formula, space group, system, theory, remark, result, observed
MoW, "Cmmm, No. 65", -, LDA, -, V/N 15.2 Å³/atom, -
PbCs2GeI6, "Fm-3m, No. 225", -, PBEsol, -, conduction-band effective mass 0.12 m_0, -
Au2Mn, "I4/mmm, No. 139", -, PBEsol, -, electronic DOS in a window of about ±0.2 eV centered on the Fermi energy 0.295 states/eV per atom; average v_F 8.533 10⁵ m/s; spin polarisation in the vicinity of the Fermi level 0.18 %; max. atomic spin moment m_s 3.853 μ_B, "ordered moment = 3 μB (CaC2 type, for Mn)"
chalcopyrite GaAgSe2, "I-42d, No. 122", -, LDA, doubtful: the gap is so narrow that the bands may be inverted, conduction-band effective mass 0.05 m_0, -
MoFe2Al, I4/mmm, -1.5% biaxial strain in the (001) plane, PBE, -, V/N 12.4 Å³/atom, -
tetragonal TiSrO3, "I4/mcm, No. 140", +0.75% (001) biaxial strain, rigid-ion Morse (force field), doubtful: this method may have relaxed the cell to another structure than the given one, lowest ω_opt(Γ) (< 0 if imaginary) 165.7 1/cm, -
Ga2In3BN6, "P3m1, No. 156", at 7.5 gigapascals, PBE, doubtful: the gap is so narrow that the bands may be inverted, conduction-band effective mass 0.08 m_0, -
MoSTe, "R3m, No. 160", -0.8% (0001) biaxial strain, r2SCAN+D3(BJ), -, lowest ω_opt(Γ) (< 0 if imaginary) 165.2 1/cm, -
gamma-AlTi, -, -, r2SCAN, -, "speed of sound (shear waves, polycrystal) 4.464 km s⁻¹; Debye temperature Θ_D from the average sound velocity 584.0 K", -
GeSi2N4, "Cc, No. 9", "uniaxial [010] strain of +1%, laterally clamped", SevenNet-0+D3(BJ) (machine-learned potential), -, E(ε) − E(0) 1.384 meV per atom; σ_uniaxial (tensile > 0) 4.335 GPa, -
NiZrGe2Si2, "C2, No. 5", -, PBEsol, -, avg. NN distance at the Zr site (10 neighbors) 2.757 Å, -
In2O3, Pbcn, -, LDA, -, conduction-band effective mass 0.13 m_0, In2O3 (Ia-3): electron mass = 0.3 m_e (density-of-states)
PtSnS4, "P3m1, No. 156", -, PET-OMat-S+D3(BJ) (machine-learned potential), -, B_0 46 GPa, -
ReWNbS6, -, "2D slab, both in-plane lattice constants changed by +2.4%", PBE, -, EA 4.76 eV, -
Ga2AlSb3, P3m1, -, PET-MAD-S 1.6 (machine-learned potential), -, lowest ω_opt(Γ) (< 0 if imaginary) 30.00 1/cm, -
TlBiS2, R-3m, at 1.5 GPa, BLYP, -, V/N 29.0 Å³/atom, "TlBiS2 (R-3m) at ambient pressure: volume = 26.59 Å³/atom (295 K, diffraction)"
Hg2MgSeTe2, "P3m1, No. 156", in the unit cell of MgCd2SeTe2, PBE, -, "elastic stiffness c44 11.19 GPa; ν_VRH 0.357; speed of sound (longitudinal, polycrystalline) 2.968 km s⁻¹; speed of sound (shear waves, polycrystal) 1.400 km s⁻¹; Debye temperature Θ_D from the average sound velocity 145.8 K", -
SnGeSeTe, "Pmc2_1, No. 26", -, HSE03, -, theoretical E_g^dir 0.911 eV, -
Ti2GeO6, "C222, No. 21", -, MACE-MPA-0 (machine-learned potential), -, heat of formation -2.72 eV per atom, -
Nb2TaN3, "P-6m2, No. 187", -, PBEsol, -, electronic DOS in a window of about ±0.2 eV centered on the Fermi energy 0.094 states/eV per atom, -
Zn2HfGe, "P4/mmm, No. 123", -, PBEsol, without LO-TO splitting, ω_max(Γ) 218 1/cm, -
Ni11Ge2Te4, "P4mm, No. 99", -, vdW-DF2, -, electronic DOS in a window of about ±0.4 eV centered on the Fermi energy 0.724 states/eV per atom, -
GeSi2O6, "C2, No. 5", "(100) plane strained biaxially by +1.5%, remaining dimensions unchanged", rigid-ion Morse (force field), -, E(ε) − E(0) 1.321 meV per atom; average in-plane stress (tensile positive) 0.987 GPa, -
Cu4In3AlO8, P2/m, +1% uniaxial strain along [001], r2SCAN, -, E(ε) − E(0) 0.931 meV per atom; σ_uniaxial (tensile > 0) 2.537 GPa, -